Computed values

Task: estimate the HSE06 result for ordered ZnSe₀.₇₅S₀.₂₅ [I-42m].
Answer: calculated E_g (direct) 2.67 eV

Q: What does r2SCAN give for La₃GaOS₅ [Pnma]?
A: The calculated E_gap is 1.50 eV.
Experimentally, it has a band gap of 2.3 eV (diffuse reflectance).

Task: estimate the r2SCAN result for CaRhAs2 [Cmcm].
Answer: V/N 20.0 Å^3/atom

Task: estimate the r2SCAN result for the point defect Coᵢ in Zr₆C₃O₂ [C2/m].
Answer: binding energy E_b of one inserted Co atom -1.68 eV, partial atomic volume of a single added Co atom 10.1 Å3 and net cell magnetic moment change ΔM for one added Co atom 0.00 μB